Calculated properties

Within HISS, the (100) facet of TlFeSe$_{2}$ (space group C2/m) (slab thickness = 10.3 Å) (remark: not the ground state; doubtful: it includes the strain energy of another functional's geometry) is found to have a surface energy σ of 0.02 J m-2. In experiments on Eu3Cu2Zn2P4 (P-3m1), a = 4.15, c = 15.21 Å (diffraction). Eu$_{3}$Cu$_{2}$Zn$_{2}$P$_{4}$ (space group P$\bar{3}$m1) was studied in DFT-PBEsol, where its lattice parameter along the a axis equals 4.002 Å and its unit-cell parameter c equals 14.74 Å. Within r2SCAN+rVV10, Ag6ZnSn2 (space group Immm) is found to have a density of electronic states g(E) within roughly 0.4 eV on either side of the Fermi level of 0.313 states/eV per atom. K$_{2}$CrOF$_{5}$ (space group Cmcm) was studied in TM (remark: doubtful: it includes the strain energy of another functional's geometry), where its E$_{f}$ equals -2.62 eV per atom. Within BEEF-vdW, a sheet of Sn3ZnO4 (space group Amm2) (1 layer) (remark: doubtful) is found to have a CBM depth below vacuum of 2.72 eV. tetragonal SrCuO$_{2}$ was studied in MS-B86bl, where its density of electronic states g(E) within roughly 0.4 eV on either side of the Fermi level equals 0.176 states/eV per atom. A neutral oxygen monovacancy (next to 1 Mg and 2 Si) in a sheet of MgSnSi$_{2}$O$_{6}$ (30-atom supercell) was studied in DFT-r2SCAN (remark: doubtful), where its CBM depth below vacuum equals 0.71 eV. Within DFT-r2SCAN, the (100) facet of BaScAu (space group P4/nmm) (slab thickness = 12.0 Å) is found to have an average nearest-neighbour interatomic distance of 2.908 Å, a slab thickness between the outermost nuclei of 10.23 Å and a closest atom–atom distance of 2.658 Å. Neutral titanium on the iridium site in TiIrSi (space group P31m) (27-atom cell, chemical potentials of the pure elements) was studied in BEEF-vdW (remark: doubtful: it includes the strain energy of another functional's geometry), where its formation energy E$_{f}$ equals 1.00 eV. Within r2SCAN+rVV10, a neutral C-on-N antisite (next to 6 Ti) in Ti2Cr2CN3 (space group R-3m) (32-atom cell, from the pure elements) is found to have a formation energy E$_{f}$ of 1.76 eV. Within DFT-HSE06, a neutral S vacancy (next to 3 In and 1 Sn) in Sn2In3AuS8 (space group R3m) (28-atom cell) is found to have a density of electronic states g(E) within roughly 0.4 eV on either side of the Fermi level of 0.068 states/eV per atom. Within HSEsol, the (110) surface of MgSc2Zn (space group P4mm) (4.4 Å film) is found to have a WF of 3.27 eV. Arsenic substituting for sulfur (5-fold site) in LaAuS$_{2}$ (space group Pbcm) (1 in every 16 substituted) was studied in r2SCAN0, where its calculated HOMO-LUMO energy gap ΔE$_{HL}$ equals 1.426 eV, its total spin magnetic moment of the cell equals 1 μB and its highest spin magnetic moment among all atomic sites equals 0.311 μB. Within DFT-r2SCAN, a neutral niobium monovacancy (site 1 of 2) in ordered Ta$_{0.5}$Nb$_{0.5}$As$_{0.5}$P$_{0.5}$ (space group Cc) (32-atom supercell) is found to have a mean radial displacement of the defect's first coordination shell (positive outward) of -0.041 Å and a largest displacement of a host atom of 0.098 Å. Within PBE0, MgCd$_{3}$Hg$_{3}$Te$_{7}$ (space group Cm) is found to have a calculated largest eigenvalue gap in the neighborhood of the Fermi level of 1.377 eV and a calculated HOMO-LUMO energy gap ΔE$_{HL}$ of 1.377 eV. Within BEEF-vdW, Zr2AuAg (space group P4mm) is found to have a density of electronic states g(E) within roughly 0.2 eV on either side of the Fermi level of 0.560 states/eV per atom and a mean magnitude of the group velocity on the Fermi surface of 4.746 10⁵ m/s. Within DFT-r2SCAN, Pd$_{2}$AgCu$_{5}$ (space group I4/mmm) is found to have a density of electronic states g(E) within roughly 0.4 eV on either side of the Fermi level of 0.316 states/eV per atom. Within DFT-r2SCAN, RhCo2Ni3Al6 (space group Amm2) is found to have a density of electronic states g(E) within roughly 0.4 eV on either side of the Fermi level of 0.478 states/eV per atom. Cu$_{2}$SnP$_{2}$ (space group P$\bar{3}$m1) was studied in HISS, where its density of electronic states g(E) within roughly 0.2 eV on either side of the Fermi level equals 0.312 states/eV per atom. Within DFT-r2SCAN, the (100) surface of YZnNiGe2 (space group I-4m2) (6.0 Å film) is found to have a calculated band gap of 0.00 eV. Experimentally, undoped MgCu2SnS4 (I-42m) has a band gap of 1.6 eV. Silver substituting for copper in MgCu$_{2}$SnS$_{4}$ (space group I$\bar{4}$2m) (25% Ag-doped) was studied in DD-r2SCANH, where its calculated largest eigenvalue gap in the neighborhood of the Fermi level equals 1.661 eV and its calculated HOMO-LUMO energy gap ΔE$_{HL}$ equals 1.661 eV. Neutral boron in an interstitial position in LaCuPdSb$_{2}$ (space group P4/nmm) (40-atom supercell) was studied in DFT-HSE06, where its density of electronic states g(E) within roughly 0.4 eV on either side of the Fermi level equals 0.259 states/eV per atom. Within DFT-PBEsol, the (001) surface of Na2HgF4 (space group C2/m) (10.2 Å film) is found to have a valence band maximum below the vacuum level of 6.57 eV. When SiO2 (amorphous) is measured, the electron affinity is 0.9 eV (298 K). The (100) surface of stishovite (SiO2) (space group P42/mnm) (8.4 Å film) was studied in HSEsol, where its CBM depth below vacuum equals 3.30 eV.